PBE0@PBE run on CdZnSe2 (R3m), neutral Se vacancy (next to 3 Cd and 1 Zn), under +2% of biaxial strain in the (0001) plane ({111} on the underlying cubic axes), 28-atom cell finished: calculated widest gap near the Fermi level = 3.058 eV, calculated gap between filled and empty levels = 3.058 eV; vs lab value: undoped CdZnSe2 (alloy, F-43m): band gap = 2.1 eV (experimental value quoted from Adachi's 2009 compilation)
PBE run on GeSi5 (C2/m) finished: calculated widest gap near the Fermi level = 0.521 eV, calculated gap between filled and empty levels = 0.521 eV
HSE06@PBE run on Cs2HF (R-3m), neutral vacancy on the hydrogen sublattice, 28-atom cell finished: calculated widest gap near the Fermi level = 3.041 eV, calculated gap between filled and empty levels = 1.115 eV, net spin moment of the cell = 1 μB, largest spin moment on one atom = 0.013 μB
PBEsol run on bismuth telluride, 2D form finished: calculated widest gap near the Fermi level = 0.839 eV, calculated gap between filled and empty levels = 0.839 eV
r2SCAN run on inverse spinel magnesium gallate (Imma), neutral vacancy on the gallium sublattice (4-fold site), 28-atom cell finished: calculated widest gap near the Fermi level = 2.077 eV, calculated gap between filled and empty levels = 0.000 eV
HSE06 run on h-BN-type magnesium oxide, neutral vacancy on the oxygen sublattice, 32-atom cell finished: calculated widest gap near the Fermi level = 2.623 eV, calculated gap between filled and empty levels = 2.623 eV; vs lab value: undoped MgO (rock-salt, Fm-3m): band gap = 8.0 eV (approximate value)
r2SCAN run on Ge3Si7 (C2), In substituting for Ge (site 1 of 2), 1 in 9 finished: calculated widest gap near the Fermi level = 0.659 eV, calculated gap between filled and empty levels = 0.000 eV; vs lab value: Si0.70Ge0.30 (alloy, amorphous): optical gap = 1.5 eV (film, hydrogenated amorphous alloy)
PBE+D3(BJ) run on beta-indium monoselenide, sulfur replacing selenium, 1 in 16 finished: calculated widest gap near the Fermi level = 0.385 eV, calculated gap between filled and empty levels = 0.385 eV; vs lab value: undoped InSe (P63/mmc): band gap = 1.34 eV (12 K, photoluminescence)
r2SCAN run on Zn6S4SeTe (P3m1) finished: calculated widest gap near the Fermi level = 0.752 eV, calculated gap between filled and empty levels = 0.752 eV
rev-vdW-DF2 run on WMoS4 (P-6m2), neutral tungsten on the sulfur site (next to 3 Mo), 24-atom cell finished: calculated widest gap near the Fermi level = 0.262 eV, calculated gap between filled and empty levels = 0.000 eV; vs lab value: undoped WMoS4 (alloy, P63/mmc): band gap = 1.4 eV (photoluminescence at ambient conditions)
PBEsol run on 6H-SiC (P63mc), Sb substituting for Si (site 3 of 3), 1 in 24 finished: calculated widest gap near the Fermi level = 1.756 eV, calculated gap between filled and empty levels = 0.000 eV; vs lab value: undoped SiC (6H, P63mc): band gap = 2.9 eV (298 K)
PBE+D3(BJ) run on W3MoS8 (Pmm2), phosphorus replacing sulfur (site 1 of 4), 1 in 16 finished: calculated widest gap near the Fermi level = 0.555 eV, calculated gap between filled and empty levels = 0.000 eV; vs lab value: Mo0.25W0.75S2 (alloy, P63/mmc): optical gap = 1.9 eV (1 layer, reflectance contrast at room temperature)
r2SCAN run on arsenic selenide, neutral vacancy on the selenium sublattice (site 2 of 3) in a sheet, 30-atom cell finished: calculated widest gap near the Fermi level = 0.359 eV, calculated gap between filled and empty levels = 0.359 eV
PBEsol run on Na6O2BrCl (Fm-3m), iodine replacing chlorine, 1 in 4 finished: calculated widest gap near the Fermi level = 1.969 eV, calculated gap between filled and empty levels = 1.969 eV
HSE06 run on anti-CdCl2-type caesium oxide (R-3m), fluorine replacing oxygen, under +2% of biaxial strain in the (0001) plane, 14.3% F (remark: doubtful: the k-mesh, or the interpolation on it, may be too coarse) finished: calculated widest gap near the Fermi level = 0.875 eV, net spin moment of the cell = 1 μB; vs lab value: undoped Cs2O (R-3m): band gap = 2.0 eV (approximate)
PBEsol run on vacancy-ordered double perovskite cesium hexabromostannate, selenium replacing bromine, 16.7% Se finished: calculated widest gap near the Fermi level = 1.785 eV, calculated gap between filled and empty levels = 0.000 eV
PBEsol run on GaAl2N3 (P3m1), carbon replacing nitrogen (site 2 of 6), 16.7% C finished: calculated widest gap near the Fermi level = 1.453 eV, calculated gap between filled and empty levels = 0.000 eV; vs lab value: GaAl2N3 (alloy, P63mc): band gap = 4.87 eV (film, optical transmittance and reflectance)
PBE run on Sn4S5Se3 (Cm) finished: calculated widest gap near the Fermi level = 0.591 eV, calculated gap between filled and empty levels = 0.591 eV; vs lab value: SnS1.25Se0.75 (alloy, P-3m1): optical gap = 1.71 eV (300 K, piezoreflectance)
PBEsol run on Zr3GeO8 (I-42m) finished: calculated widest gap near the Fermi level = 3.991 eV, calculated gap between filled and empty levels = 3.991 eV
r2SCAN run on GeSi9 (R3m), phosphorus replacing silicon (site 4 of 9), 1 in 27 finished: calculated widest gap near the Fermi level = 0.653 eV, calculated gap between filled and empty levels = 0.000 eV
rev-vdW-DF2 run on WMo3Te8 (Pmm2) finished: calculated widest gap near the Fermi level = 0.730 eV, calculated gap between filled and empty levels = 0.730 eV
PBE run on HfZrSi2O8 (I-4m2), neutral Si vacancy (site 1 of 2), 36-atom cell finished: calculated widest gap near the Fermi level = 3.764 eV, calculated gap between filled and empty levels = 0.000 eV
PBE run on Ga3Al2N5 (Cm), tin replacing aluminum (site 1 of 2), 1 in 6 finished: calculated widest gap near the Fermi level = 2.105 eV, calculated gap between filled and empty levels = 0.000 eV; vs lab value: Al0.4Ga0.6N (alloy, wurtzite, P63mc): band gap = 4.22 eV (film, 295 K, optical transmission)
HSE06 run on Ca4GeN4 (P2_1/c) finished: calculated widest gap near the Fermi level = 2.500 eV, calculated gap between filled and empty levels = 2.500 eV